We ran GGA-PBEsol on NiAs-type IrSn(112̄0) (P6₃/mmc, no. 194) (4.0 Å slab) (remark: doubtful: it includes the strain energy of another functional's geometry) and found that its surface energy is 1.6 J/m². We ran PBE+D3 on the V_Mg⁰ defect in MgCdF₄ (Cmmm, no. 65) (biaxially strained by +1.5% in the (010) plane (tetragonal {110}), cell of 24 atoms) and found that its net spin magnetization integrated over the cell is 0.000 μ_B and its highest spin moment of any atom is 0.000 μ_B. We ran PET-OMat-S (machine-learned potential) on mercury (P6₃/mmc, no. 194) and found that its atomic volume is 33 Å³/atom. When Hg (P21/c) is measured, the volume is 45.13 Å³/atom (diffraction). When Y₂AlSi₂(100) (Immm, no. 71) (4.1 Å slab) is calculated with DFT-LDA (remark: doubtful: it includes the strain energy of another functional's geometry), the surface energy is 1.6 J/m². When WMoN₂(101̄0) (P3̄m1, no. 164) (9.8 Å slab) is calculated with GGA-PBEsol, the work function Φ is 4.5 eV. When LiCaP(101̄0) (P6̄2m, no. 189) (12.0 Å slab) is calculated with DFT-LDA, the calculated lowest direct bandgap is 0.925 eV. We ran WC on Bi substituting for Sn (site 1 of 2) in HfSn3O8 (Cmmm) (1 in 6) (remark: doubtful) and found that its net spin magnetization integrated over the cell is 0.229 μ_B and its highest spin moment of any atom is 0.042 μ_B. We ran GGA-PBEsol on HfMoN₂(112̄0) (P6̄m2, no. 187) (7.3 Å slab) (remark: doubtful: it includes the strain energy of another functional's geometry) and found that its surface energy is 1.5 J/m².